{"formula": "Cd5S4Se", "sg": "I-4", "xc": "PET-MAD-S 1.6 (machine-learned potential)", "elastic constant C44 [GPa]": 22.74, "Poisson's ratio (Hill average)": 0.384, "longitudinal speed of sound in a polycrystal [km/s]": 3.979, "transverse speed of sound in a polycrystal [km/s]": 1.726, "elastic Debye temperature [K]": 195.8}
{"formula": "clinoenstatite-type MgGeO3", "case": "Sc dopant on a Mg site (site 2 of 2), site fraction 1/8", "xc": "HSE06 hybrid DFT", "calculated widest gap near the Fermi level [eV]": 4.210, "calculated gap between filled and empty levels [eV]": 0.000, "lab value": "undoped MgGeO3 (Pbca): optical gap = 5.68 eV (polycrystal, 295 K, diffuse reflectance)"}